With PET-OMAD-S (machine-learned potential), we obtain for LiTiRhGe in F-43m (remark: without LO-TO splitting) a highest zone-center phonon frequency of 428 cm⁻¹.
With Tersoff (force field), we obtain for ordered Ge0.625Si0.375 in R3m (+2.4% uniaxial deformation along [11-20]) (remark: without LO-TO splitting) a highest zone-center phonon frequency of 434 cm⁻¹.
Calculations on Li2O in Fm-3m (+1.5% uniaxial strain along [111]) with GGA-PBEsol (remark: without LO-TO splitting) yield a highest zone-center phonon frequency of 534 cm⁻¹. In experiments on unstrained Li2O (antifluorite, Fm-3m), the highest zone-centre phonon is 520 cm⁻¹ (powder, Raman spectroscopy).
Calculations on NaRa2O6I in Fm-3m with HSE (remark: without LO-TO splitting) yield a highest zone-center phonon frequency of 727 cm⁻¹.